{"formula": "monoclinic In₃Al₂BAs₆", "sg": "Cm, monoclinic", "xc": "DFT-PBEsol", "calculated energy gap [eV]": 0.00}
{"formula": "Mg2Zn3S4Se", "sg": "I-4m2", "case": "(100) surface, 7.8 Å film", "xc": "PBEsol+D3(BJ)", "remark": "doubtful: it includes the strain energy of another functional's geometry", "surface energy σ [J m-2]": 0.83}
{"formula": "triclinic MoTlOI₄", "sg": "P1, triclinic", "xc": "r2SCAN+rVV10", "remark": "not the ground state", "calculated width of the largest electronic gap close to EF [eV]": 0.297, "calculated gap between the highest occupied and lowest unoccupied levels [eV]": 0.297}
{"formula": "rhombohedral Co₂NiAl₄", "sg": "R3m, rhombohedral", "case": "(112̄0) face, 6.8 Å thick layer", "xc": "DFT-r2SCAN", "DOS within ~0.2 eV of EF [states/eV per atom]": 0.501, "spin polarisation near the Fermi level [%]": -5.01, "maximum spin magnetic moment on a single atom [μB]": 1.729}
{"formula": "orthorhombic Ta₂W₃Al₆", "sg": "Amm2, orthorhombic", "xc": "PET-OMAD-S (machine-learned potential)", "remark": "doubtful: the cell and its end members may not have kept one structure", "enthalpy of mixing ΔH_mix from the Cmmm end members Ta₅Al₆ and W₅Al₆ [meV per atom]": 1.005}
{"formula": "tetragonal InGa₃", "sg": "I4/mmm, tetragonal", "case": "(100) face, 8.1 Å thick layer", "xc": "DFT-HSE06", "calculated energy gap [eV]": 0.00}
{"formula": "Hf4SnSe10", "sg": "C2/m", "case": "neutral Se vacancy (site 2 of 5), 30-atom cell, from the pure elements", "xc": "rVV10", "E_form [eV]": 1.94}
{"formula": "hexagonal Ca₃WN₃", "sg": "P6₃/m, hexagonal", "case": "nitrogen-site carbon (C_{N}), substitution level 1/12", "xc": "r2SCAN+rVV10", "DOS within ~0.4 eV of EF [states/eV per atom]": 0.347}
{"formula": "tetragonal TaW₃Mo₂", "sg": "P4/mmm, tetragonal", "xc": "EAM (force field)", "volume [Å3/atom]": 16.1}
{"formula": "tetragonal HfTaN", "sg": "P4/nmm, tetragonal", "case": "(100) face, 6.5 Å thick layer", "xc": "DFT-PBEsol", "calculated energy gap [eV]": 0.00}
{"formula": "rhombohedral KTaO₃", "sg": "R3̄, rhombohedral", "lab value": "KTaO3 (Pm-3m): band gap = 3.6 eV (powder, diffuse reflectance absorption spectroscopy)", "xc": "B3LYP", "calculated width of the largest electronic gap close to EF [eV]": 6.430, "calculated gap between the highest occupied and lowest unoccupied levels [eV]": 6.430}
{"formula": "tetragonal SrMnPdAs₂", "sg": "I4̄m2, tetragonal", "case": "(100) face, 8.3 Å thick layer", "xc": "DFT-HSE06", "DOS within ~0.2 eV of EF [states/eV per atom]": 0.255, "spin polarisation near the Fermi level [%]": 43.15, "maximum spin magnetic moment on a single atom [μB]": 4.019}